Computed values

Na3Sr3AsSb2 [P-62m] by PET-MAD-S 1.6 (machine-learned potential) => heat of formation -1.05 eV atom⁻¹
PdCu8 [I4/mmm] by N12 => heat of formation -0.05 eV atom⁻¹
Ba5Se3STe [Cm] by r²SCAN => heat of formation -2.32 eV atom⁻¹
Sc2InN3 [Pmmn] by PET-OMAD-S (machine-learned potential) => heat of formation -1.32 eV atom⁻¹
MgSc3Ni2 [P4/mmm] by r²SCAN+rVV10 => heat of formation -0.34 eV atom⁻¹
Sc2O [I41/amd] by PBEsol => heat of formation -2.09 eV atom⁻¹
GeBi2Te4 [I-4m2] by LDA => heat of formation -0.04 eV atom⁻¹ [observed: GeBi2Te4 (alloy, R-3m): formation enthalpy -114 kJ/mol, or -0.1688 eV/atom (quantitative DTA)]
BaSr3Ir8Cu2Sb6 [Fmm2] by PBEsol => heat of formation -0.39 eV atom⁻¹
TiCoGe [Pnma] by MS0 (remark: doubtful: it includes the strain energy of another functional's geometry) => heat of formation -0.68 eV atom⁻¹
Zr2AuC [Cmcm] by AM05 (remark: doubtful: it includes the strain energy of another functional's geometry) => heat of formation -0.81 eV atom⁻¹
Mn2Al [I4/mmm] by PET-OMat-S (machine-learned potential) => heat of formation -0.30 eV atom⁻¹
CrPt3 [P6_3/mmc] by TM => heat of formation -0.16 eV atom⁻¹
V2Mo [I4/mmm] by HSE06 (remark: doubtful: it includes the strain energy of another functional's geometry) => heat of formation -0.09 eV atom⁻¹
PbMn2Br6 [C2/m] by SevenNet-0+D3(BJ) (machine-learned potential) => heat of formation -1.07 eV atom⁻¹
SrRhGa [P4/nmm] by r²SCAN+SOC (remark: doubtful: it includes the strain energy of another functional's geometry) => heat of formation -0.70 eV atom⁻¹
Y3Pd2Al7 [R-3m] by HSE06 => heat of formation -0.81 eV atom⁻¹
Cs4H2FBr [Pmmm] by r²SCAN => heat of formation -1.34 eV atom⁻¹
ordered Mg0.25Zn0.75O [C2/m] by HSE06 => heat of formation -1.84 eV atom⁻¹
RhAsP [P21/c] by AM05 (remark: doubtful: it includes the strain energy of another functional's geometry) => heat of formation -0.62 eV atom⁻¹
BaNb2O6 [Pbam] by PBEsol => heat of formation -2.93 eV atom⁻¹
WReS3Se [Cm] by r²SCAN+D3(BJ) => heat of formation -0.62 eV atom⁻¹
rock-salt TaC by rev-vdW-DF2 (remark: doubtful: it includes the strain energy of another functional's geometry) => heat of formation -0.68 eV atom⁻¹ [observed: formation enthalpy -35 kcal/mol, or -0.759 eV/atom (298 K)]
Al3B5N5P3 [Cm] by rVV10 => heat of formation -0.60 eV atom⁻¹
LaAuGaAl2 [Imm2] by r²SCAN => heat of formation -0.71 eV atom⁻¹